Calculated properties

Task: estimate the PET-OMat-S (machine-learned potential) result for MgY2Ni2 (Immm) (at 1.5 GPa).
Answer: mean atomic volume 20 Å³ per atom

Q: What does r2SCAN give for ScNb$_{2}$Si (P4/mmm)?
A: The mean atomic volume is 17 Å³ per atom.

Q: What does HSE06 give for CsNdO$_{2}$ (R$\bar{3}$m) (external pressure of 4 GPa)?
A: The mean atomic volume is 19 Å³ per atom.
Experimentally, CsNdO2 (P63/mmc) at ambient pressure has a volume of 20.03 Å³/atom (diffraction).

Q: What does r2SCAN+rVV10 give for SrNiAuZn (R3m)?
A: The mean atomic volume is 21 Å³ per atom.

Q: What does PBEsol give for Li2BaTiO4 (I-42m)?
A: The mean atomic volume is 13 Å³ per atom.

Task: estimate the PBEsol result for SrAgZn2Sn (Imm2).
Answer: mean atomic volume 22 Å³ per atom

Task: estimate the HSE06 result for 211 MAX phase Ta$_{2}$AlC.
Answer: mean atomic volume 14 Å³ per atom

Q: What does r2SCAN give for SrO$_{2}$ (Cmcm) (uniaxially strained by -2% along [100])?
A: The mean atomic volume is 17 Å³ per atom.
Experiment gives unstrained SrO2 (I4/mmm) a volume of 13.76 Å³/atom (diffraction).

Task: estimate the BEEF-vdW result for Ag$_{2}$HgSnS$_{2}$Se$_{2}$ (Fmm2) (under biaxial strain of -2.4% in the (001) plane).
Answer: mean atomic volume 28 Å³ per atom

Task: estimate the rev-vdW-DF2 result for In$_{5}$N$_{2}$PSb$_{2}$ (Cm).
Answer: mean atomic volume 25 Å³ per atom

Q: What does MACE-MPA-0 (machine-learned potential) give for SnGe2SeTeS (Cm)?
A: The mean atomic volume is 26 Å³ per atom.

Task: estimate the PET-OMat-S+D3(BJ) (machine-learned potential) result for Sr$_{2}$SCl$_{2}$ (P$\bar{3}$m1).
Answer: mean atomic volume 29 Å³ per atom

Task: estimate the PBEsol result for La$_{6}$IrO$_{12}$ (R$\bar{3}$) (uniaxially strained by +1.6% along [0001]).
Answer: mean atomic volume 16 Å³ per atom

Q: What does PET-OMat-S (machine-learned potential) give for Zr$_{2}$InN (P6$_{3}$/mmc)?
A: The mean atomic volume is 18 Å³ per atom.

Q: What does vdW-DF3-opt2 give for TaNbCo$_{6}$ (Fm$\bar{3}$m) (under biaxial strain of +3% in the (110) plane)?
A: The mean atomic volume is 12 Å³ per atom.

Task: estimate the SOGGA11 result for SrCa2O3 (P-3m1) (at 6 GPa).
Answer: mean atomic volume 15 Å³ per atom

Q: What does SOGGA11 give for InLaCuGa$_{2}$ (I$\bar{4}$m2)?
A: The mean atomic volume is 22 Å³ per atom.

Q: What does r2SCAN+D3(BJ) give for YOs (P63/mmc)?
A: The mean atomic volume is 23 Å³ per atom.

Task: estimate the PET-OMAD-S (machine-learned potential) result for Sn$_{3}$SiGe$_{4}$ (Cm).
Answer: mean atomic volume 27 Å³ per atom

Task: estimate the r2SCAN result for MgAgAs-type TiPtGe (uniaxially strained by -0.75% along [110]).
Answer: mean atomic volume 17 Å³ per atom

Task: estimate the HSE06 result for anti-B-sesquioxide-type Mg$_{3}$N$_{2}$.
Answer: mean atomic volume 11 Å³ per atom

Q: What does OFR2 give for ScGa2AlN4 (P3m1) (-3% biaxial strain in the (0001) plane)?
A: The mean atomic volume is 11 Å³ per atom.

Task: estimate the LDA result for Mo$_{2}$Cr$_{3}$Fe (R$\bar{3}$m) (external pressure of 12 GPa).
Answer: mean atomic volume 12 Å³ per atom

Q: What does r2SCAN+rVV10 give for Sr$_{2}$Ni$_{2}$In$_{5}$Sn (C2)?
A: The mean atomic volume is 24 Å³ per atom.

Task: estimate the PBEsol+D3 result for Mg$_{2}$CdHgTe$_{4}$ (I$\bar{4}$).
Answer: mean atomic volume 33 Å³ per atom

Q: What does optB88-vdW give for Cr$_{6}$AlGaN$_{2}$ (Fm$\bar{3}$m)?
A: The mean atomic volume is 11 Å³ per atom.

Q: What does r2SCAN give for TiTaCo$_{2}$Si$_{2}$ (Amm2)?
A: The mean atomic volume is 13 Å³ per atom.

Q: What does Tersoff (force field) give for GeSi5 (I-4m2)?
A: The mean atomic volume is 20 Å³ per atom.

Q: What does SG4 give for BaGa$_{4}$Ge$_{3}$ (P4/mmm)?
A: The mean atomic volume is 21 Å³ per atom.

Task: estimate the PBEsol result for NaBeP (P6$_{3}$/mmc).
Answer: mean atomic volume 17 Å³ per atom

Task: estimate the vdW-DF3-opt1 result for Rh$_{2}$PtCuAl$_{4}$ (C222).
Answer: mean atomic volume 14 Å³ per atom

Task: estimate the r2SCAN result for CdHg$_{2}$ZnTeS$_{3}$ (Amm2).
Answer: mean atomic volume 26 Å³ per atom